In the lab, ZrPtSi (Pnma) shows a volume of 16.17 Å³/atom (295 K, diffraction). We ran LAK on ZrPtSi in P$\bar{6}$2m, No. 189 and found that its volume per atom is 16.8 Å³/atom.
We ran r2SCAN meta-GGA on Mn$_2$Ag$_2$AsS$_6$ in C2/m, No. 12 (C2/m atomic arrangement with 56% mixed pairs) (remark: doubtful) and found that its volume per atom is 20.4 Å³/atom.